MgMnSeTe [Pm], Bi substituting for Mn, 1 in 8 / GGA-PBEsol (remark: doubtful: the moment doesn't fit the electron count, so bands are partly filled on this k-mesh) / net spin moment of the cell: 5.171 μB / largest spin moment on one atom: 4.176 μB
Pb2HfBa3O9 [P4/mmm], neutral Pb vacancy, 30-atom cell, from the pure elements / r²SCAN / formation energy: 9.05 eV
CrLiSi2O6 pyroxene [C2/c] / r2SCAN+rVV10 / largest spin moment on one atom: 2.385 μB; vs experiment: CrLiSi2O6 (monoclinic pyroxene, low-temperature, P21/c): ordered moment 2.06 μB (powder, for Cr, neutron diffraction)
Zn2Cd2S3Te [Pmm2], neutral Zn vacancy (next to 2 S and 2 Te), 32-atom cell / PBE+D3(BJ) (remark: doubtful: the moment doesn't fit the electron count, so bands are partly filled on this k-mesh) / net spin moment of the cell: 0.666 μB / largest spin moment on one atom: 0.178 μB
NbVO5 [Pmc21] / GGA-PBE / theoretical band gap: 1.48 eV
γ-magnesium silver antimonide, (110)-oriented surface, 9.2 Å film / r²SCAN (remark: doubtful: it includes the strain energy of another functional's geometry) / surface energy: 0.67 J/m2
θ-alumina [C2/m], (110)-oriented surface, 11.4 Å film / HSE06@PBE / theoretical smallest direct gap: 5.102 eV; vs experiment: bulk Al2O3 (sapphire, R-3c): band gap 9.0 eV (300 K)
tetragonal rutile vanadium dioxide, (001)-oriented surface, 4.3 Å film / vdW-DF2 (remark: doubtful: it includes the strain energy of another functional's geometry) / surface energy: 1.58 J/m2
NiPtSi2 [Pmc21], Ni-site Co, 1 in 8 / GGA-PBE / substitution energy: -0.28 eV
scheelite-type calcium selenate, Ca-site In, 1 in 4 / GGA-PBEsol / lattice constant c: 11.62 Å / mean distance from the doped site to its 8 nearest neighbours: 2.364 Å / change in volume per atom: -0.983 %
Si2GeSn [R3m] / GGA-PBE / density of states within about 0.4 eV of the Fermi level: 0.089 states/eV per atom
CuAu [Pmmn], (100)-oriented surface, 7.0 Å film / EAM (force field) / surface energy: 1.64 J/m2